Computed values

Within MACE-MPA-0+D3(BJ) (machine-learned potential), sodium lithium oxide (NaLiO) (P6_3/mmc) is found to have a volume per atom of 10.2 Å³/atom. gallium vanadium nitride (Ga3V3N8) (P-6) (uniaxially strained by +3% along [0001]) was studied in MACE-MPA-0 (machine-learned potential), where its volume per atom equals 13.5 Å³/atom. Within r²SCAN, LiInAuSn intermetallic (F-43m) is found to have a volume per atom of 20.4 Å³/atom. indium gallium nitride (InGaN2) (P3m1) (uniaxially strained by -3% along [11-20]) was studied in SevenNet-l3i5 (machine-learned potential), where its volume per atom equals 13.7 Å³/atom. Cs2PbZnBr6 (Pmm2) (at 2 GPa) was studied in r²SCAN, where its volume per atom equals 34.2 Å³/atom. indium pyrosilicate (In2Si2O7) (C2/m) was studied in GGA-PBEsol, where its volume per atom equals 12.1 Å³/atom. In experiments on it, the volume is 11.89 Å³/atom (300 K, diffraction). Within PET-MAD-S 1.6+D3(BJ) (machine-learned potential), Mo2S3Se (Pmn2_1) (-1.5% isotropic strain within the (010) plane) is found to have a volume per atom of 18.1 Å³/atom. Ba2NbSbTe6 (P-3m1) (under 3 GPa) was studied in PET-OMAD-S+D3(BJ) (machine-learned potential) (remark: doubtful: it relaxed to a cell whose proportions differ from the given one's by over 8%), where its volume per atom equals 28.5 Å³/atom.